{"compound": "Ni3Fe", "space_group": "P63/mmc", "system": "Mn substituting for Fe, 1 in 6", "method": "GGA-PBEsol", "substitution energy E_sub [eV]": 0.01}
{"compound": "Ba₄CuPt₇", "space_group": "C222₁", "system": "middle pair", "method": "r²SCAN", "electronic DOS in a window of about ±0.4 eV centered on the Fermi energy [states/eV per atom]": 0.417, "binding energy Eb of the defect pair (negative for attraction) [eV]": 0.009}
{"compound": "ordered Mg₂Si₀.₂₅Sn₀.₇₅", "space_group": "Pm3̄m", "system": "In-on-Sn substitution, 1 in 6", "method": "PET-OMat-S+D3(BJ) (machine-learned potential)", "substitution energy E_sub [eV]": 0.65}
{"compound": "Sc₅Ga₂Te", "space_group": "Fmmm", "method": "r²SCAN", "unit-cell edge length a [Å]": 10.53, "lattice parameter b [Å]": 10.53, "cell length c [Å]": 12.36}
{"compound": "(100)-oriented Au₃Ag₄ surface", "space_group": "C2/m", "system": "12.3 Å film", "method": "r²SCAN", "average nearest-neighbor distance ⟨dNN⟩ [Å]": 2.783, "distance between the top and bottom atomic planes of the slab [Å]": 11.58, "smallest interatomic separation [Å]": 2.757}
{"compound": "(112̄0)-oriented Pt₂NiCuAl₆ surface", "space_group": "P3m1", "system": "8.3 Å film", "method": "MACE-MPA-0 (machine-learned potential)", "surface energy σ [J m⁻²]": 1.28}
{"compound": "Y₂Ir₄Ge₃Si", "space_group": "P4̄m2", "system": "neutral missing Ir atom (site 3 of 3), 30-atom cell", "method": "r2SCAN+SOC", "electronic DOS in a window of about ±0.4 eV centered on the Fermi energy [states/eV per atom]": 0.396}
{"compound": "(010)-oriented NiV₂S₄ surface", "space_group": "C2/m", "system": "4.8 Å film", "method": "r²SCAN", "electronic DOS in a window of about ±0.2 eV centered on the Fermi energy [states/eV per atom]": 0.552}
{"compound": "Mg₂SiO₄ (magnesium orthosilicate)", "space_group": "P3̄m1", "system": "Cu-on-Si substitution, 1 in 6", "method": "HSE", "calculated widest gap in the density of states around EF [eV]": 3.989, "calculated HOMO-LUMO gap [eV]": 2.181, "net spin magnetization integrated over the cell [Bohr magnetons]": 3, "largest atomic spin magnetic moment [Bohr magnetons]": 1.045, "observed": "undoped Mg2SiO4 (Pnma): optical gap 8.4 eV (optical absorption and reflectivity)"}
{"compound": "(101̄0)-oriented Pt₃Pd surface", "space_group": "P6₃/mmc", "system": "9.4 Å film", "method": "TASK", "remark": "doubtful", "electronic DOS in a window of about ±0.2 eV centered on the Fermi energy [states/eV per atom]": 1.081}
{"compound": "IrSF", "space_group": "R3m", "system": "Se-on-S substitution, 1 in 16", "method": "HSE06+D3(BJ)", "remark": "doubtful: it includes the strain energy of another functional's geometry", "substitution energy E_sub [eV]": 0.49}
{"compound": "Sr4IrPd", "space_group": "C2/c", "system": "(001) surface, 6.4 Å film", "method": "PET-MAD-S 1.6 (machine-learned potential)", "surface energy σ [J m⁻²]": 0.32}
{"compound": "(110)-oriented BaInTaO₅ surface", "space_group": "C2/c", "system": "11.0 Å film", "method": "HSE12s", "conduction band minimum below the vacuum level [eV]": 2.05}
{"compound": "In₃GaTeSe₃", "space_group": "R3m", "system": "Sn-on-Ga substitution, 1 in 4", "method": "optPBE-vdW", "remark": "doubtful: the moment doesn't fit the electron count, so bands are partly filled on this k-mesh", "net spin magnetization integrated over the cell [Bohr magnetons]": 0.692, "largest atomic spin magnetic moment [Bohr magnetons]": 0.112}
{"compound": "Sr2CuSi", "space_group": "R3m", "method": "r²SCAN", "ΔHf [eV atom⁻¹]": -0.35}
{"compound": "CsNaPtAs₂", "space_group": "Cmcm", "method": "HISS", "calculated lowest direct bandgap [eV]": 1.854}
{"compound": "InGaSSe", "space_group": "P3m1", "system": "sheet, 2 layers", "method": "HISS", "calculated energy gap [eV]": 2.38}
{"compound": "HfPt₄S₂Se₈", "space_group": "P3̄m1", "system": "neutral missing S atom, 45-atom cell, from the pure elements", "method": "r2SCAN+rVV10", "remark": "doubtful: it includes the strain energy of another functional's geometry", "defect formation energy [eV]": 2.20}
{"compound": "AuCuSn₂", "space_group": "P3m1", "system": "As-on-Sn substitution (site 4 of 8), 1 in 24", "method": "r²SCAN", "electronic DOS in a window of about ±0.4 eV centered on the Fermi energy [states/eV per atom]": 0.337}
{"compound": "(101)-oriented Ca₄InSb surface", "space_group": "P4/mmm", "system": "12.9 Å film", "method": "HSE", "remark": "doubtful: this k-mesh is coarse for a metal", "E_vac − E_VBM [eV]": 2.54}
{"compound": "RuCoCu2Al6", "space_group": "P3m1", "system": "(11-20) surface, 8.2 Å film", "method": "SCAN+rVV10", "electronic DOS in a window of about ±0.2 eV centered on the Fermi energy [states/eV per atom]": 0.467}
{"compound": "AgInSe₂ (silver indium diselenide)", "system": "(11-20) film, about 9 Å thick (on the ordered crystal's own axes), with S for the outermost Se", "method": "HSE", "conduction band minimum below the vacuum level [eV]": 4.59}
{"compound": "Ni₅Si", "system": "(010) film, about 11 Å thick", "method": "HSE12s", "calculated energy gap [eV]": 0.00}
{"compound": "BaPt₂In", "space_group": "R3̄m", "method": "SevenNet-0 (machine-learned potential)", "lowest optical phonon frequency at Γ (imaginary shown as negative) [cm⁻¹]": 52.42}